Task: estimate the optB88-vdW result for CoNi₃Pd₂ (P2/m).
Answer: calculated bandgap energy 0.00 eV

Task: estimate the DSH result for MgCdO2 (R-3m).
Answer: calculated bandgap energy 3.62 eV

Q: What does HSE06 give for Ac₂Lu₂Te₅S (Cm) (-1.6% isotropic strain within the (010) plane)?
A: The calculated bandgap energy is 0.65 eV.

Q: What does MS-PBEl give for Ga₃AlP₂Sb₂ (P3m1)?
A: The calculated bandgap energy is 0.00 eV.

Task: estimate the DD-RSH-CAM result for RbNa₂H₂F (I4/mmm).
Answer: calculated bandgap energy 6.74 eV

Task: estimate the PBEsol+DMFT result for Ta₄CoGe (I422).
Answer: calculated bandgap energy 0.00 eV

Q: What does PBEsol give for AuPdSb (P2₁3)?
A: The calculated bandgap energy is 0.00 eV.

Q: What does HSE06 give for KAgF₂ (R-3m)?
A: The calculated bandgap energy is 4.07 eV.

Task: estimate the r2SCAN result for CuAg₇Ge (Imm2).
Answer: calculated bandgap energy 0.00 eV

Task: estimate the r²SCANh+SOC result for ordered In₀.₄Al₀.₆As (R3m).
Answer: calculated bandgap energy 1.59 eV

Task: estimate the OFR2 result for Ga₂AlPSb₂ (Imm2) (lattice fixed to that of Ga₂AlPAs₂).
Answer: calculated bandgap energy 0.49 eV

Q: What does TM give for Lu₂RuNi₃ (R-3m) (ε_biax = -3.6% in the (10-10) plane, all other strains zero)?
A: The calculated bandgap energy is 0.00 eV.

Q: What does vdW-DF-C09 give for 1T-PdSe₂?
A: The calculated bandgap energy is 0.00 eV.
Experiment gives PdSe2 (layered pentagonal, Pbca) a band gap of 0.5 eV (optical transmission and reflection).

Q: What does CAM-B3LYP give for Al3NPAs (P3m1) (+1% uniaxial strain along [1-100])?
A: The calculated bandgap energy is 2.89 eV.

Task: estimate the DSH result for B3 MgTe (+1% strain applied along the [110] axis).
Answer: calculated bandgap energy 3.67 eV
Measurements on unstrained MgTe (F-43m) find a band gap of 3.6 eV.

Task: estimate the DD-r²SCANH result for Li₂O (Fm-3m) (-1.5% isotropic strain within the (110) plane).
Answer: calculated bandgap energy 8.58 eV
Experimentally, unstrained Li2O (Fm-3m) has a band gap of 8.0 eV (single crystal).

Task: estimate the B3LYP result for LuMoO₄I (C2/m).
Answer: calculated bandgap energy 1.96 eV

Q: What does r²SCAN+rVV10 give for PdAu2In4 (R-3m)?
A: The calculated bandgap energy is 0.00 eV.

Q: What does r²SCAN-L give for GeSiC (P3m1) (under an applied pressure of 3 GPa)?
A: The calculated bandgap energy is 0.00 eV.

Task: estimate the LDA result for rhombohedral LaFeO₃.
Answer: calculated bandgap energy 0.00 eV

Task: estimate the DD-r²SCANH result for ZrSnO₄ (Cmmm) (1/1 superlattice).
Answer: calculated bandgap energy 4.90 eV

Task: estimate the r2SCAN result for RbAgSe (P6₃/mmc).
Answer: calculated bandgap energy 0.54 eV

Task: estimate the DD-PBE0 result for SrSiN₂ (I-42d) (lattice fixed to that of SrGeN₂).
Answer: calculated bandgap energy 4.70 eV
In experiments on unstrained SrSiN2 (P21/c), the optical gap is 4.2 eV (roughly, at an unstated temperature).

Q: What does r2SCAN give for PbCd₂SeTe₂ (Cm) (+0.75% strain applied along the [010] axis)?
A: The calculated bandgap energy is 1.59 eV.